* Hf2V3Cr in R-3m: DFT (PBEsol) enthalpy of formation -0.03 eV per atom
* InGa3P3As in #160, (0001) biaxial strain, ε = -1%: rVV10 E(ε) − E(0) 2.231 meV atom⁻¹, average in-plane stress (σ_xx + σ_yy)/2 (tensile > 0) -1.501 GPa
* Ta5MoPt2 in #115: DFT (PBEsol) volume 16.6 A^3/atom
* Al4N2PAs in #121: hybrid DFT (HSE06) lowest zone-centre optic mode frequency (negative when imaginary) 175.9 1/cm
* H2SO4 in #15, P = 1.5 GPa: r²SCAN+D3(BJ) (remark: doubtful) cell length a 8.095 Å, cell parameter along the c axis 8.339 Å, minimum distance from O to its nearest neighbors 0.998 Å, dilatation ΔV/V -7.074 %; vs experiment: H2SO4 (C2/c): a = 8.181, b = 4.696, c = 8.563 Å (113 K, diffraction, on the paper's own axes)
* PbSn2ZnS4 in #8, (100) biaxial strain, ε = +3%: DFT (PBEsol) lowest zone-centre optic mode frequency (negative when imaginary) 44.41 1/cm
* Hf2Pt3 in #139: DFT (PBEsol) (remark: without LO-TO splitting) top zone-centre optical mode 173 1/cm
* Cr2NiPtN in #123: RPA@PBEsol (remark: doubtful: it includes the strain energy of another functional's geometry) alloy formation enthalpy from the Pm-3m parent compounds Ni3PtN and Cr3PtN 11.68 meV atom⁻¹
* Ba3Sr3SSe3Te2 in #8: PET-OMAD-S+D3(BJ) (machine-learned potential) isotropic aggregate V_S 2.182 km s⁻¹, θ_D^el 226.2 K
* TaAl3 in P4/mmm: OFR2 volume 16.3 A^3/atom; vs experiment: TaAl3 (I4/mmm): volume 15.75 Å³/atom (293 K, diffraction)
* Zr4BN3 in #221: DFT (PBEsol) enthalpy of formation -1.66 eV per atom
* Ag2Ga2SSe3 in #5, (001) biaxial strain, ε = -0.8%: hybrid DFT (HSE06) calculated lowest direct bandgap 1.612 eV, E(ε) − E(0) 0.771 meV atom⁻¹, average in-plane stress (σ_xx + σ_yy)/2 (tensile > 0) -0.634 GPa
* Y2RuPtZn in #44: hybrid DFT (HSE06) θ_D^el 253.7 K
* delafossite AgAlO2 in #166: LDA (VWN) calculated E_gap 1.45 eV; vs experiment: optical gap 3.6 eV (powder, diffuse reflectance)
* Hf2ZrGa3Al6 in #69, P = 2 GPa: DFT (r2SCAN) density of states N(E) averaged over approximately E_F ± 0.4 eV 0.285 states/eV per atom
* MgHg3Se2Te2 in #35: hybrid DFT (HSE06) CBM effective mass 0.06 mₑ
* ordered Ga0.5Al0.5Te in #187: rVV10 bulk modulus B 26 GPa
* LaLuNSeF in #12: PET-MAD-S 1.6 (machine-learned potential) enthalpy of formation -2.61 eV per atom
* Mg2In3GaO8 in #166, (11-20) biaxial strain, ε = -2.4%: DFT (r2SCAN) volume 11.8 A^3/atom
* InGa3SbAs3 in #6: DFT (PBEsol) G_H 31.11 GPa, VRH Young's modulus 79.24 GPa, Poisson's ratio (Hill) 0.274, Vickers hardness predicted by an empirical model 4.698 GPa, polycrystalline longitudinal elastic wave velocity v_l 4.272 km s⁻¹, isotropic aggregate V_S 2.385 km s⁻¹
* columbite-type SnO2: BLYP (remark: doubtful) direction-averaged optical dielectric constant 5.398, directionally averaged long-wavelength refractive index 2.323; vs experiment: SnO2 (P42/mnm): refractive index 1.997 (at 589 nm); SnO2 (rutile, P42/mnm): electronic permittivity 3.92 (low temperature)
* LuMgNO in #123, (110) biaxial strain, ε = +3%: DFT (r2SCAN) E(ε) − E(0) 23.71 meV atom⁻¹, average in-plane stress (σ_xx + σ_yy)/2 (tensile > 0) 9.911 GPa
* ordered In0.25Al0.75Sb in #156, +3% biaxial strain in (11-20), no Poisson relaxation: r²SCAN+D3(BJ) calculated E_gap 0.75 eV
* BeZnSi2Bi4 in #82: DFT (PBEsol) G_H 25.18 GPa, VRH Young's modulus 64.39 GPa, stiffness matrix element C11 71.06 GPa, stiffness matrix element C12 37.19 GPa, stiffness matrix element C13 36.73 GPa, stiffness matrix element C33 72.65 GPa